crystal; symmetry; system; lab value; theory; result
RaBaF4; No. 166; -; -; DD-r2SCANH with spin-orbit coupling; excess of the smallest direct bandgap over the fundamental bandgap at the DD-r2SCANH level 0.27 eV
cubic boron arsenide; -; -; smallest direct gap = 4.12 eV (zinc blende, 300 K, spectroscopic ellipsometry), density = 5.22 g/cm³; HSE06; "calculated minimum direct band gap 4.11 eV; mass density 5.24 g/cc; decomposition energy ΔEd (compound minus competing phases) 14 meV/atom"
Gd2InGe2; No. 127; -; -; the free ion's multiplets; effective magnetic moment of the free f ion at 300 K 7.9 μ_B
gold(III) chloride; No. 14; -; formation enthalpy = -117.6 kJ/mol (298.15 K); r2SCAN+rVV10; formation energy from the elements -0.46 eV atom⁻¹
KNi2Se2; No. 139; compare: mixture; volume = 20.49 Å³/atom (300 K, diffraction); LDA; "volume V calculated within the local density approximation (LDA) 18.28 Å^3/atom; E_f (LDA) -0.569 eV atom⁻¹; LDA max. site moment 0.00 μ_B"
PdSe2Cl6; No. 15; -; -; HSE06; calculated minimum direct band gap 2.79 eV
Cs; Fm-3m; -; -; r2SCAN; magnetic moment 0.00 μB per atom
Ba2FeOsO6; No. 186; -; -; r2SCAN; "mass density 7.46 g/cc; decomposition energy ΔEd (compound minus competing phases) -21 meV/atom; cohesive energy Ec 5.60 eV atom⁻¹"
LuAlO3; Pnma; -; -; PBE0; PBE0 band gap 8.50 eV
inverse spinel nickel manganite; No. 74; -; -; r2SCAN+U; "mass density 5.06 g/cc; decomposition energy ΔEd (compound minus competing phases) 80 meV/atom"
lithium thioantimonate; No. 43; -; -; a learned potential, which relaxed it where DFT didn't; "average atomic volume at the MLIP-relaxed geometry 20.69 Å^3/atom; formation energy of the structure optimised solely with a machine-learnt potential -0.956 eV atom⁻¹; energy above hull after MLIP-only relaxation 67 meV/atom"
TlOs(PO4)2; No. 147; -; -; HSE06; formation energy from the elements -1.73 eV atom⁻¹
Li10Ca3O5(BO3)2; No. 12; -; -; r2SCAN; "mass density 2.50 g/cc; decomposition energy ΔEd (compound minus competing phases) 52 meV/atom; cohesive energy Ec 4.98 eV atom⁻¹"
Nb6O13; C2/m; -; -; r2SCAN; volume per atom 13.7 Å^3/atom
MoTcFeB2; No. 65; transition: Néel; -; r2SCAN linear response, mean field; mean-field Néel temperature T_N from linear-response theory 726 K
Ca2Hg2FeO5; C2/m; -; -; r2SCAN+U; "maximum local magnetic moment 3.70 μ_B; saturation magnetisation μ_0M_s 0.00 T; energy change from FM to the most stable non-FM ordering -102 meV per magnetic atom"